First-principles data

MoO3, sheet by GLLB-SC => computed smallest direct gap 4.459 eV
Ti2AlCuO6 in #146, under uniaxial strain of -3% in the [1-100] direction, other dimensions fixed by HSE06 => computed smallest direct gap 2.171 eV
YNaC2O6 in #5, uniaxial [100] strain of +1.6% by HSE06@PBE => computed smallest direct gap 6.765 eV
tridymite-type aluminum phosphate in #186, (0001)-plane biaxial strain: -2.4% by HSE06@PBE => computed smallest direct gap 7.009 eV
γ-TaNO, uniaxial [010] strain of -1.5% by PBE => computed smallest direct gap 2.459 eV [expt.: unstrained TaNO (C2/m): smallest direct gap 2.59 eV (powder, optical)]
ordered Ge1.5Si1.5N4 in #146, -2.4% equibiaxial strain in (10-10), other strain components zero by PBE => computed smallest direct gap 3.621 eV
H (hydrogen) in #139, under uniaxial strain of +2.4% in the [001] direction, other dimensions fixed by GW (G0W0 from LDA) => computed smallest direct gap 15.29 eV [expt.: unstrained H2 (solid, P63/mmc): band gap 15.0 eV (solid molecular hydrogen)]
BiScO3 (bismuth scandate) in #99 by HSE06 => computed smallest direct gap 3.579 eV
PbSrTi2O6 in P4mm by LAK => computed smallest direct gap 3.039 eV
TlGaS2 (thallium gallium disulfide) in #156 by SCAN => computed smallest direct gap 0.664 eV [expt.: TlGaS2 (monoclinic, C2/c): smallest direct gap 2.62 eV (single crystal, low temperature, exciton peak plus estimated exciton binding energy, exciton absorption)]
NaLaS2 (sodium lanthanum sulfide) in #166 by HSE06@PBE => computed smallest direct gap 4.012 eV
WHfO5 in #26, in the TiWO5 lattice by HSE06 => computed smallest direct gap 2.305 eV